Ca₂Al₃O₆F (P-1) by r2SCAN+rVV10 -> formation energy from the elements -3.47 eV atom⁻¹
Li₂Cu₂MgSi₄O₁₂ (P-1) by r2SCAN+U -> K0 91 GPa
MgZn₂Se₃ (Cc), temperature: 300 by Boltzmann equation in PET-MAD, on a structure that the potential relaxed and DFT didn't -> relative weight of the four-phonon channel in the scattering of phonons that carry heat, from MLIP-based Boltzmann transport at 300 K 14.0 %, Λ50 at 300 K (phonon BTE, MLIP) 171.7 nm, a-axis lattice thermal conductivity at 300 K (BTE, machine-learned potential) 13.16 W/(m K), b-axis lattice thermal conductivity at 300 K (machine-learned interatomic potential, phonon BTE) 11.18 W/(m K), κL along c at 300 K (MLIP-BTE) 13.80 W/(m K) [measured: MgZn2Se3 (alloy, P63mc): thermal conductivity 2.287 W/(m K) (295 K, photopyroelectric calorimetry)]
Cu₃Zn₂Al (Cmmm) by DFT-r2SCAN -> magnetic moment 0.00 μB/atom
Hf₂Al₃ (Fdd2) by a learned potential, harmonic, on a structure that the potential relaxed and DFT didn't -> MLIP-predicted lowest ω_opt(Γ) (< 0 if imaginary) 67 cm^-1, highest Γ-point phonon frequency without LO-TO splitting (machine-learning potential) 394 cm^-1, lowest cell-doubling zone-boundary phonon frequency (MLIP, imaginary modes shown as negative) 49 cm^-1, largest imaginary phonon frequency from a machine-learning potential (given as negative, 0 if none) 0 cm^-1, highest phonon wavenumber calculated with a machine-learning force field 394 cm^-1, ⟨ωph⟩ (ML potential) 212 cm^-1
ordered Ga₀.₂Al₀.₈Sb(100) (Imm2) by DFT-r2SCAN -> surface energy 0.64 J/m2
Ni4Cu3Si (I4/mmm) by r2SCAN, from the Fermi surface -> average plasma frequency 5.39 eV
Cs₂BiHgI₆ (Fm-3m) by r2SCAN+rVV10 -> magnetic moment 0.00 μB/atom